Si2CGe [P3m1], neutral silicon-on-germanium antisite (Si_Ge) (site 2 of 2), 32-atom cell, from the pure elements by GGA-PBE (remark: doubtful: it includes the strain energy of another functional's geometry) → formation enthalpy -0.4 eV
MnP [Pnma] by WC → DOS near E_F (about ±0.2 eV) 0.587 states/eV per atom, spin polarisation near the Fermi level -31.86 %, maximum atom-resolved spin moment 1.302 μ_B; vs measured: ordered moment = 1.29 μB (for Mn, roughly, in the ferromagnetic phase)
MoSeTe [C2/m], sheet, 1 layer by PBE+D3(BJ) → energy of cleavage 0.6 J/m2
ordered Cd0.5Zn0.5O [R3m], neutral vacant oxygen site (Va_O) (next to 1 Cd and 3 Zn), 28-atom cell by GGA-PBEsol → mean outward NN displacement Δr around the defect -0.014 Å, maximum host-atom displacement 0.449 Å